{"compound": "orthorhombic CrVO4", "space_group": "Cmcm", "method": "DFT-PBEsol", "remark": "not the ground state", "formation energy [eV per atom]": -2.24}
{"compound": "Au₂Mn₂AsSb", "space_group": "P4mm", "method": "PET-OMat-S (machine-learned potential)", "formation energy [eV per atom]": 0.05}
{"compound": "VCuBr₂F", "space_group": "P2/m", "method": "DFT (LDA)", "formation energy [eV per atom]": -1.07}
{"compound": "PbTiO₂Se", "space_group": "Pmm2", "method": "DFT-PBE", "remark": "doubtful: it includes the strain energy of another functional's geometry", "formation energy [eV per atom]": -1.68}
{"compound": "Mo₄CoPtNi₂", "space_group": "P4/mmm", "method": "MACE-MPA-0 (machine-learned potential)", "formation energy [eV per atom]": -0.06}
{"compound": "ZnSbCoO₄", "space_group": "P4₃22", "method": "PBE+U", "formation energy [eV per atom]": -1.56}
{"compound": "β-silicon nitride", "space_group": "P6₃/m", "observed": "formation enthalpy = -828 kJ/mol (powder, 298.15 K, fluorine combustion calorimetry)", "method": "WC", "formation energy [eV per atom]": -1.34}
{"compound": "Pb₂Ir₂O₅", "space_group": "P4/mmm", "method": "MACE-MPA-0 (machine-learned potential)", "formation energy [eV per atom]": -0.73}